First-principles data

Crystal; Space group; System; experimental value; Functional; Remark; Calculated E_g^dir [eV]
cubic CaZnSn(110) slab; F-43m, #216; 9.3 Å thick film; -; HSE06; -; 0.517
orthorhombic CsHg2InSe4; I222, #23; -; -; PBEsol; -; 1.419
orthorhombic Cs2NiPo2; Immm, #71; -; -; HISS; -; 1.971
monoclinic BaSr4O5(010) slab; C2/m, #12; 5.5 Å thick film; -; HSE06; -; 2.120
tetragonal Sr3Ga2O6; I4/mmm, #139; -; -; HSE06; -; 3.566
trigonal ScGaAl2O6; P-3m1, #164; -; -; HSE06; -; 5.207
orthorhombic NaBi3O4Br2(110) slab; Amm2, #38; 7.8 Å thick film; -; HSE06; -; 3.435
rutile germanium dioxide(100) slab; P4_2/mnm, #136; 11.1 Å thick film; bulk GeO2 (rutile, P42/mnm): band gap 4.68 eV (10 K, optical absorption); r2SCAN; -; 2.795
monoclinic Mo5Se8Te2; Cm, #8; two-dimensional crystal, 2-layer; -; r²SCAN+D3(BJ); -; 1.418
SnTaO3; C2; -; -; HSE06; doubtful: the gap is so narrow that the bands may be crossed or inverted; 0.216
post-perovskite magnesium metagermanate; -; -; MgGeO3 (Pbca): optical gap 5.68 eV (polycrystal, 295 K, diffuse reflectance); LDA; -; 2.970
orthorhombic BaPdCl4(010) slab; Pbcn, #60; 12.4 Å thick film; -; HISS; -; 4.029
monoclinic RhSbO4(010) slab; P2_1/c, #14; 9.2 Å thick film; -; r2SCAN; -; 0.709
KCdBiCl6; P312; -; -; HSE12s; -; 4.990
ZrP2O6F2; P-3m1; sheet, 3 layers; -; r²SCAN+D3(BJ)-ATM; -; 4.845
MgHg2Zn2Se5; I-4m2; (100) surface, 8.3 Å film; -; HSE06; -; 1.978
monoclinic MgHgS2(010) slab; Cm, #8; 7.6 Å thick film; -; HISS; -; 3.031
monoclinic CsHgFCl2(010) slab; P2_1/m, #11; 11.2 Å thick film; -; PBEsol; -; 2.672
FrGaS2; C2/c; -; -; PBEsol; -; 2.960
orthorhombic MgSn2O3; Pmmn, #59; two-dimensional crystal, 1 layer thick; -; r²SCAN+D3(BJ); -; 2.991
tetragonal AcZnPO(100) slab; P4/nmm, #129; 14.3 Å thick film; -; r2SCAN; -; 1.233
trigonal CsCaSbCl6(11-20) slab; P312, #149; 14.0 Å thick film; -; HSE12; -; 4.556
Cs2TeCl4Br2; I4/mmm; -; -; rSCAN; -; 2.900
rhombohedral CdHgS2; R3m, #160; -; -; HSE06@PBE; -; 1.041
Be3ZnO4; I-42m; (100) surface, 4.0 Å film; -; HSE06; doubtful: the cells may differ in a second way, such as a distortion that only some of them made, so their differences needn't come from the stated change; 2.274
monoclinic HgSnS(010) slab; P2_1/m, #11; 6.0 Å thick film; -; HSE06; -; 1.453
monoclinic TiSn4Se10; C2/m, #12; two-dimensional crystal, 1 layer thick; -; HISS; -; 1.602
rhombohedral GeSi6C(11-20) slab; R3m, #160; 3.7 Å thick film; -; BLYP; -; 0.886
orthorhombic Sc2Se3 (scandium(III) selenide); Fddd, #70; (001)-oriented surface, 17.1 Å thick film; bulk Sc2Se3 (Fddd): band gap 2.13 eV; r2SCAN; -; 1.258
zinc-blende BP; F-43m; (110) surface, 19.2 Å film; BP (F-43m): smallest direct gap 4.25 eV (film, photo- and electroreflectance); HSE06; -; 2.300
K2Pt; Fm-3m; -; -; PBEsol; -; 1.469
orthorhombic RbK2I3(100) slab; Immm, #71; 10.0 Å thick film; -; HSE06; -; 4.388